Simulation summary

[r2SCAN+rVV10] monoclinic GdInCl6 (C2): computed Eg^dir = 4.04 eV
[r2SCAN meta-GGA] triclinic AgMnS2 (P-1): computed Eg^dir = 0.91 eV
[HSE06 hybrid DFT] monoclinic CuMn2SnCl8 (P2/m): computed Eg^dir = 0.76 eV
[HSE06 hybrid DFT] monoclinic Nb9O21(PO4) (C2): computed Eg^dir = 3.89 eV, computed electronic band gap Eg with SOC included = 3.70 eV
[HSE06 hybrid DFT] hexagonal TlLuS2 (P63/mmc): computed Eg^dir = 3.03 eV, computed electronic band gap Eg with SOC included = 1.50 eV, computed smallest direct gap including spin–orbit coupling (SOC) = 2.88 eV
[r2SCAN+rVV10] monoclinic LiTlCdSe3 (Cm): computed Eg^dir = 0.94 eV, computed electronic band gap Eg with SOC included = 0.84 eV
[HSE06 hybrid DFT] low-temperature NaTiSi2O6 pyroxene: computed Eg^dir = 3.03 eV
[r2SCAN meta-GGA] elpasolite Cs2NaLaF6: computed Eg^dir = 7.67 eV
[HSE06 hybrid DFT] triclinic K3Co2Cl8 (P-1): computed Eg^dir = 0.13 eV
[HSE06 hybrid DFT] monoclinic Na2Tl2MnO6 (C2/m): computed Eg^dir = 2.56 eV, computed electronic band gap Eg with SOC included = 2.45 eV
[HSE06 hybrid DFT] orthorhombic AgMnO2 (Cmcm): computed Eg^dir = 2.41 eV
[HSE06 hybrid DFT] Ba2Sr3Nb10O30 (P1): computed Eg^dir = 4.17 eV, computed electronic band gap Eg with SOC included = 3.61 eV [experimental value: Ba0.4Sr0.6Nb2O6 (tetragonal tungsten bronze, P4bm): band gap 3.35 eV (ceramic, UV-visible absorption)]
[HSE06 hybrid DFT] Cd(BrO3)2·2H2O (P212121): computed Eg^dir = 5.92 eV, computed electronic band gap Eg with SOC included = 5.87 eV
[HSE06 hybrid DFT] orthorhombic Dy4GaSbS9 (Aea2) (remark: 4f levels left out): computed Eg^dir = 3.18 eV, computed electronic band gap Eg with SOC included = 3.08 eV, computed smallest direct gap including spin–orbit coupling (SOC) = 3.11 eV [experimental value: band gap 2.58 eV (orthorhombic)]
[HSE06 hybrid DFT] AcCrSbO6 (Cc): computed Eg^dir = 2.84 eV, computed electronic band gap Eg with SOC included = 2.80 eV
[GW (G₀W₀@r2SCAN)] orthorhombic YOF (yttrium oxyfluoride) (Fddd): computed Eg^dir = 7.81 eV, quasiparticle renormalization factor Z at the VBM = 0.79, quasiparticle weight at the conduction band minimum = 0.86, computed electronic band gap Eg with SOC included = 7.66 eV, computed smallest direct gap including spin–orbit coupling (SOC) = 7.80 eV [experimental value: YOF (R-3m): band gap 7.2 eV (powder)]
[r2SCAN meta-GGA] tetragonal Li4PuO5 (I4/m): computed Eg^dir = 0.98 eV, computed electronic band gap Eg with SOC included = 0.83 eV
[r2SCAN meta-GGA] Al2S3 (Fddd): computed Eg^dir = 2.23 eV [experimental value: Al2S3 (α, P61): band gap 4.1 eV (300 K)]
[HSE06 hybrid DFT] tetragonal CaAtF (P4/nmm): computed Eg^dir = 4.14 eV, computed electronic band gap Eg with SOC included = 3.19 eV, computed smallest direct gap including spin–orbit coupling (SOC) = 3.19 eV
[HSE06 hybrid DFT] monoclinic KB4O6F (Cc): computed Eg^dir = 7.97 eV, computed electronic band gap Eg with SOC included = 7.97 eV
[HSE06 hybrid DFT] monoclinic LiCoP2O7 (P21): computed Eg^dir = 2.90 eV
[HSE06 hybrid DFT] orthorhombic Ca6PS4 (Cmcm): computed Eg^dir = 0.27 eV
[HSE06 hybrid DFT] NaTbGeO4 (Pnma) (remark: 4f levels left out): computed Eg^dir = 5.61 eV
[HSE06 hybrid DFT] monoclinic NpI2Br2 (P2/m): computed Eg^dir = 1.72 eV
[r2SCAN+rVV10] Na3Sr2NbSe6 (C2/m): computed Eg^dir = 1.13 eV
[HSE06 hybrid DFT] Ba2Si3O8 (P21/c): computed Eg^dir = 6.30 eV, computed electronic band gap Eg with SOC included = 6.30 eV
[HSE06 hybrid DFT] C14H9CuN6S (Ama2): computed Eg^dir = 1.40 eV, computed electronic band gap Eg with SOC included = 1.40 eV
[HSE06 hybrid DFT] monoclinic Cs2ThCl4F2 (C2/m): computed Eg^dir = 6.55 eV, computed electronic band gap Eg with SOC included = 6.49 eV, computed smallest direct gap including spin–orbit coupling (SOC) = 6.55 eV
[HSE06 hybrid DFT] SrSc2O4 (Cmcm): computed Eg^dir = 4.57 eV, computed electronic band gap Eg with SOC included = 4.47 eV
[HSE06 hybrid DFT] olivine-type Mg2SiS4: computed Eg^dir = 4.03 eV, computed electronic band gap Eg with SOC included = 4.02 eV
[HSE06 hybrid DFT] monoclinic MgZn2Te3 (Cc): computed Eg^dir = 2.59 eV, computed electronic band gap Eg with SOC included = 2.29 eV, computed smallest direct gap including spin–orbit coupling (SOC) = 2.29 eV
[HSE06 hybrid DFT] tetragonal CuF (copper(I) fluoride) (I41/amd): computed Eg^dir = 2.60 eV, computed electronic band gap Eg with SOC included = 2.58 eV